Sc5Si3 (P63/mcm) by r²SCAN (remark: metallic, and in good metals electrons carry most of the heat) => electronic thermal conductivity LσT at 300 K (Wiedemann–Franz) 7.9 W/m·K, bulk modulus divided by modulus of rigidity 1.21, speed of sound (longitudinal) 7.72 km s⁻¹, transverse speed of sound 4.85 km s⁻¹, average sound velocity 5.34 km s⁻¹, Debye temperature θ$_D$ 589 K, minimum lattice thermal conductivity 1.3 W/m·K
TaNiB (Cmcm) by r²SCAN (remark: metallic, and in good metals electrons carry most of the heat) => electronic thermal conductivity LσT at 300 K (Wiedemann–Franz) 36 W/m·K, bulk modulus divided by modulus of rigidity 1.66, speed of sound (longitudinal) 6.25 km s⁻¹, transverse speed of sound 3.61 km s⁻¹, average sound velocity 4.01 km s⁻¹, Debye temperature θ$_D$ 537 K, minimum lattice thermal conductivity 1.5 W/m·K
Sc$_3$NbO (Pm-3m) by r²SCAN (remark: metallic, and in good metals electrons carry most of the heat) => electronic thermal conductivity LσT at 300 K (Wiedemann–Franz) 9.7 W/m·K, bulk modulus divided by modulus of rigidity 2.10, speed of sound (longitudinal) 6.09 km s⁻¹, transverse speed of sound 3.28 km s⁻¹, average sound velocity 3.67 km s⁻¹, Debye temperature θ$_D$ 421 K, minimum lattice thermal conductivity 1.1 W/m·K
TiNbWAl (P4mm) by r²SCAN (remark: metallic, and in good metals electrons carry most of the heat) => electronic thermal conductivity LσT at 300 K (Wiedemann–Franz) 13 W/m·K, bulk modulus divided by modulus of rigidity 2.31, speed of sound (longitudinal) 5.50 km s⁻¹, transverse speed of sound 2.88 km s⁻¹, average sound velocity 3.22 km s⁻¹, Debye temperature θ$_D$ 377 K, minimum lattice thermal conductivity 0.97 W/m·K
CsCl-type MgRh by r²SCAN (remark: metallic, and in good metals electrons carry most of the heat) => electronic thermal conductivity LσT at 300 K (Wiedemann–Franz) 170 W/m·K, bulk modulus divided by modulus of rigidity 1.94, speed of sound (longitudinal) 5.51 km s⁻¹, transverse speed of sound 3.04 km s⁻¹, average sound velocity 3.39 km s⁻¹, Debye temperature θ$_D$ 411 K, minimum lattice thermal conductivity 1.1 W/m·K
HfZr2Pd (P4/mmm) by r²SCAN (remark: metallic, and in good metals electrons carry most of the heat) => electronic thermal conductivity LσT at 300 K (Wiedemann–Franz) 16 W/m·K, bulk modulus divided by modulus of rigidity 2.57, speed of sound (longitudinal) 4.41 km s⁻¹, transverse speed of sound 2.23 km s⁻¹, average sound velocity 2.50 km s⁻¹, Debye temperature θ$_D$ 272 K, minimum lattice thermal conductivity 0.66 W/m·K
C14 CeOs$_2$ (P6$_3$/mmc) by r²SCAN (remark: metallic, and in good metals electrons carry most of the heat) => electron thermal conductivity at 300 K via the Wiedemann–Franz relation (PBEsol including spin–orbit interaction) 6.9 W/m·K, bulk modulus divided by modulus of rigidity 8.15, speed of sound (longitudinal) 4.00 km s⁻¹, transverse speed of sound 1.30 km s⁻¹, average sound velocity 1.48 km s⁻¹, Debye temperature θ$_D$ 167 K, minimum lattice thermal conductivity 0.53 W/m·K
CaSb2 (P21/m) by r²SCAN+rVV10 (remark: metallic, and in good metals electrons carry most of the heat) => electronic thermal conductivity at 300 K from the Wiedemann–Franz law (r2SCAN) 4.4 W/m·K, bulk modulus divided by modulus of rigidity 1.69, speed of sound (longitudinal) 3.51 km s⁻¹, transverse speed of sound 2.02 km s⁻¹, average sound velocity 2.25 km s⁻¹, Debye temperature θ$_D$ 218 K, minimum lattice thermal conductivity 0.45 W/m·K; vs lab value: Debye temperature 231 K (single crystal, calorimetric, T³ term of the heat capacity)
AgAu5Al (P4/mmm) by r²SCAN (remark: metallic, and in good metals electrons carry most of the heat) => electronic thermal conductivity LσT at 300 K (Wiedemann–Franz) 97 W/m·K, bulk modulus divided by modulus of rigidity 5.57, speed of sound (longitudinal) 3.28 km s⁻¹, transverse speed of sound 1.25 km s⁻¹, average sound velocity 1.42 km s⁻¹, Debye temperature θ$_D$ 161 K, minimum lattice thermal conductivity 0.47 W/m·K
CaAuGa6 (P4/mmm) by r²SCAN (remark: metallic, and in good metals electrons carry most of the heat) => κ$_e$ at 300 K (Wiedemann–Franz, PBEsol) 31 W/m·K, bulk modulus divided by modulus of rigidity 5.39, speed of sound (longitudinal) 3.49 km s⁻¹, transverse speed of sound 1.35 km s⁻¹, average sound velocity 1.53 km s⁻¹, Debye temperature θ$_D$ 169 K, minimum lattice thermal conductivity 0.48 W/m·K
Ca$_2$LaMg$_3$ (P4/mmm) by r²SCAN (remark: metallic, and in good metals electrons carry most of the heat) => κ$_e$ at 300 K (Wiedemann–Franz, PBEsol) 11 W/m·K, bulk modulus divided by modulus of rigidity 1.76, speed of sound (longitudinal) 4.43 km s⁻¹, transverse speed of sound 2.52 km s⁻¹, average sound velocity 2.80 km s⁻¹, Debye temperature θ$_D$ 264 K, minimum lattice thermal conductivity 0.53 W/m·K
Nb$_3$C$_2$ (R-3c) by r²SCAN (remark: metallic, and in good metals electrons carry most of the heat) => electronic thermal conductivity LσT at 300 K (Wiedemann–Franz) 13 W/m·K, bulk modulus divided by modulus of rigidity 2.03, speed of sound (longitudinal) 7.56 km s⁻¹, transverse speed of sound 4.13 km s⁻¹, average sound velocity 4.60 km s⁻¹, Debye temperature θ$_D$ 583 K, minimum lattice thermal conductivity 1.6 W/m·K
Ti$_4$AuGaC$_2$ (P-6m2) by r²SCAN (remark: metallic, and in good metals electrons carry most of the heat) => electronic thermal conductivity LσT at 300 K (Wiedemann–Franz) 15 W/m·K, bulk modulus divided by modulus of rigidity 1.76, speed of sound (longitudinal) 6.20 km s⁻¹, transverse speed of sound 3.52 km s⁻¹, average sound velocity 3.92 km s⁻¹, Debye temperature θ$_D$ 487 K, minimum lattice thermal conductivity 1.3 W/m·K
Hf2MoRu (P4/mmm) by r²SCAN (remark: metallic, and in good metals electrons carry most of the heat) => electronic thermal conductivity LσT at 300 K (Wiedemann–Franz) 64 W/m·K, bulk modulus divided by modulus of rigidity 2.29, speed of sound (longitudinal) 4.75 km s⁻¹, transverse speed of sound 2.50 km s⁻¹, average sound velocity 2.79 km s⁻¹, Debye temperature θ$_D$ 320 K, minimum lattice thermal conductivity 0.81 W/m·K
YPdZnGa$_2$ (I-4m2) by r²SCAN (remark: metallic, and in good metals electrons carry most of the heat) => electronic thermal conductivity LσT at 300 K (Wiedemann–Franz) 34 W/m·K, bulk modulus divided by modulus of rigidity 2.99, speed of sound (longitudinal) 4.49 km s⁻¹, transverse speed of sound 2.16 km s⁻¹, average sound velocity 2.43 km s⁻¹, Debye temperature θ$_D$ 276 K, minimum lattice thermal conductivity 0.71 W/m·K
BaSn$_3$ (P6$_3$/mmc) by r²SCAN (remark: metallic, and in good metals electrons carry most of the heat) => electronic thermal conductivity LσT at 300 K (Wiedemann–Franz) 17 W/m·K, bulk modulus divided by modulus of rigidity 2.11, speed of sound (longitudinal) 2.91 km s⁻¹, transverse speed of sound 1.57 km s⁻¹, average sound velocity 1.75 km s⁻¹, Debye temperature θ$_D$ 164 K, minimum lattice thermal conductivity 0.33 W/m·K